First-principles data

Ge4 Ni7 Pd1 Si4 [Pm, no. 6] by DFT-PBEsol -> electronic density of states near the Fermi level (within about 0.4 eV) 0.299 states/eV per atom
Cu2ZnSnS4 (copper zinc tin sulfide) [I-4, no. 82] by RPBE+D3 -> computed largest gap near EF 0.367 eV, computed energy gap between occupied and unoccupied states 0.280 eV
Cd5 S1 Se2 Te2 [Cm, no. 8] by PET-OMat-S (machine-learned potential) -> ΔHf -0.55 eV/atom
Mg1 N4 Si2 Zn1 [Pc, no. 7] by PET-MAD-S 1.6 (machine-learned potential) -> ΔHf -1.20 eV/atom
C2 Cr1 Ti1 [R-3m, no. 166] by MACE-MPA-0 (machine-learned potential) -> mean atomic volume 8.9 Å³ per atom
Mo2 N3 Zr1 [Cmc2_1, no. 36], (010) facet, 22.5 Å thick layer by DFT (r2SCAN) -> electronic density of states near the Fermi level (within about 0.2 eV) 0.350 states/eV per atom
Al1 Ga2 In1 Sb4 [P3m1, no. 156], (11-20) facet, 8.8 Å thick layer by DFT (LDA) (remark: doubtful: it includes the strain energy of another functional's geometry) -> γ_surf 0.52 J m⁻²
Cu1 Ni1 Ru2 [R-3m, no. 166], (11-20) facet, 5.2 Å thick layer by DFT-PBE -> electron work function 4.16 eV
Au1 Co1 Mo1 Ti1 [P4mm, no. 99], (110) facet, 9.0 Å thick layer by DFT-PBEsol -> electron work function 4.68 eV
Ca3 F8 Pb1 [Cmmm, no. 65], oxygen on the fluorine site (O_{F}) (next to 3 Ca, 6 F and 1 Pb), 1/16 substitution by HSE06@PBE -> computed largest gap near EF 3.860 eV, computed energy gap between occupied and unoccupied states 2.014 eV, total spin moment per cell 1 Bohr magnetons, largest local magnetic moment (spin contribution) 0.301 Bohr magnetons
C54 titanium disilicide, (001) facet, 4.2 Å thick layer by DFT-PBEsol -> γ_surf 2.06 J m⁻²
Al1 Au1 Cu2 [Pmmm, no. 47] by AM05 -> electronic density of states near the Fermi level (within about 0.2 eV) 0.306 states/eV per atom, mean Fermi velocity ⟨vF⟩ 9.541 10⁵ m/s
1T'-tantalum ditelluride [C2/m, no. 12] by rev-vdW-DF2 -> mean atomic volume 26.4 Å³ per atom; vs measured: volume = 26.32 Å³/atom (diffraction)
luzonite-type In0.25Ga0.75As, lead on the indium site (Pb_{In}), 1/4 substitution by DFT-PBEsol (remark: doubtful) -> ΔE_sub 1.39 eV
ordered Ga0.5Al0.5Sb [R3m, no. 160], (11-20) facet, 4.4 Å thick layer by DFT (LDA) -> computed Eg^dir 1.304 eV
ordered Sn0.25Si0.25Ge0.5 [C2/m, no. 12], (100) facet, 6.8 Å film with H-terminated surfaces by DFT-PBE -> film thickness t between the outermost non-hydrogen atom centers 4.332 angstrom, minimum interatomic distance excluding H atoms 2.416 angstrom